HSE06@PBE predicts that the (010) face of ordered Hf0.5Zr0.5O2 (P2_1/m) (slab thickness = 7.1 Å) has a calculated smallest direct gap of 5.639 eV.
PBEsol gives ordered CdS0.25Se0.25Te0.5 (R3m) (remark: doubtful: the gap is so narrow that the bands may be crossed or inverted) a calculated smallest direct gap of 0.034 eV.
PW91 gives the (110) surface of BN (F-43m) (5.1 Å film) a calculated smallest direct gap of 3.353 eV. When BN (hexagonal layered, P63/mmc) is measured, the smallest direct gap is 6.36 eV (film, 300 K, photocurrent excitation spectroscopy).
PBEsol predicts that the (100) face of Li4AgCl5 (I4/mmm) (slab thickness = 3.7 Å) has a calculated smallest direct gap of 3.263 eV.